EAM (force field) run on CoCu2Al (Immm), +0.75% biaxial strain in the (001) plane finished: volume = 13.0 Å³/atom
DFT-LDA run on HfZr3O8 (C2/m, #12), P = 8 GPa finished: calculated Eg = 3.49 eV
r2SCAN meta-GGA run on WTaS4 (P-3m1, #164) finished: density of electronic states g(E) within roughly 0.4 eV on either side of the Fermi level = 0.304 states/eV per atom
DFT (PBE) run on LuFeO3 (P6_3cm, #185), ε = -2.4% along [0001], all other strain components zero finished: avg. NN distance rNN = 1.966 angstrom, minimum first-shell distance around Lu = 2.205 angstrom, longest Lu bond length in the first coordination shell = 2.322 angstrom
DFT (PBE) run on InCu7O4 (P2/m, #10), -1.5% uniaxial deformation along [001] finished: strain energy per atom = 0.368 meV atom⁻¹, stress along the uniaxial loading direction (positive for tension) = -0.545 GPa
PW91 run on Sr2RuNbO6 (P4/mmm) (remark: doubtful) finished: near-EF spin polarization = -47.25 %
DFT (PBE) run on NbNiAl (Amm2, #38) finished: largest on-site spin moment = 0.000 Bohr magnetons
r2SCAN+rVV10 run on AlB5N4P2 (Cm, #8), P = 4 GPa finished: calculated Eg = 0.56 eV
PET-OMat-S (machine-learned potential) run on YZrPt4 (F-43m, #216) finished: modulus of rigidity (Hill average) = 52.00 GPa, Hill Young's modulus EH = 142.2 GPa, C11 = 254.2 GPa, C12 = 139.7 GPa, C44 = 48.77 GPa
DFT (PBEsol) run on Si5GeSb8 (Pm, #6) finished: ΔHf = 0.37 eV atom⁻¹
CHGNet 0.3.0 (machine-learned potential) run on RhCo (R-3m, #166), +2% uniaxial deformation along [1-100] finished: volume = 12.8 Å³/atom
DFT (PBEsol) run on ZnCdSeTe (Pmm2, #25), +2% uniaxial deformation along [010] finished: length of lattice vector a = 4.269 angstrom, unit cell dimension b = 4.371 angstrom, lattice constant c = 18.02 angstrom, crystallographic density Dx = 5.695 g/cm3, avg. NN distance rNN = 2.590 angstrom, minimum first-shell distance around Se = 2.496 angstrom
PBE+U run on MnGaAlO4 (Imma, #74) finished: magnetization M = 0.00 μB/atom
DFT (PBEsol) run on NbVN2 (Pmm2, #25) finished: volume = 9.6 Å³/atom
LAK run on CdMnAsCl (P-6m2, #187) (remark: doubtful) finished: density of electronic states g(E) within roughly 0.2 eV on either side of the Fermi level = 0.016 states/eV per atom
PBE+SOC run on simple cubic Ge finished: density of electronic states g(E) within roughly 0.4 eV on either side of the Fermi level = 0.482 states/eV per atom
r2SCAN meta-GGA run on hexagonal close-packed Y finished: density of electronic states g(E) within roughly 0.2 eV on either side of the Fermi level = 1.865 states/eV per atom
DFT (PBEsol) run on In2GaAlSb4 (R3m, #160) finished: crystallographic density Dx = 5.312 g/cm3, avg. NN distance rNN = 2.713 angstrom, length of lattice vector a = 4.482 angstrom, lattice constant c = 43.85 angstrom, mean distance d_avg of the 4 nearest atoms from the Sb site = 2.744 angstrom
PBEsol+D3(BJ) run on CdIn2Se2Te2 (C2, #5), ε = +3% along [100], all other strain components zero finished: hole conductivity effective mass (directional harmonic mean) = 0.197 mₑ, strain energy per atom = 7.047 meV atom⁻¹, stress along the uniaxial loading direction (positive for tension) = 2.208 GPa
GW (G0W0@PBEsol) run on BN (Fmm2) finished: calculated minimum direct band gap = 6.226 eV [measured: BN (hexagonal (h-BN), P63/mmc): smallest direct gap 6.45 eV (film, doped, 300 K, photocurrent excitation spectroscopy)]
DFT (PBEsol) run on CsPbCl3 (R3m), +0.5% biaxial strain in the (0001) plane finished: relative change in the (0001) interplanar spacing = -0.722 %
r2SCAN meta-GGA run on Tl2SbBi (P4/mmm, #123), -1% uniaxial deformation along [001] finished: density of electronic states g(E) within roughly 0.2 eV on either side of the Fermi level = 0.458 states/eV per atom, mean Fermi speed = 6.759 10⁵ m/s
r2SCAN meta-GGA run on TaRuAlCo (Pmmm, #47) finished: magnetization M = 0.25 μB/atom
DFT (PBE) run on LiVS3 (R3c), on the lattice of LiNbS3 finished: avg. NN distance rNN = 2.254 angstrom, mean distance d_avg of the 3 nearest atoms from the V site = 2.166 angstrom